| Compound | Space group | Functional | Volume [Å3/atom] | experimental value |
|---|---|---|---|---|
| La2Pd6SnGe | C2/m | HSE06 | 20.9 | - |
| GaI2 | C2 | LDA | 35.3 | GaI2 (R3c): volume 39.97 Å³/atom (diffraction) |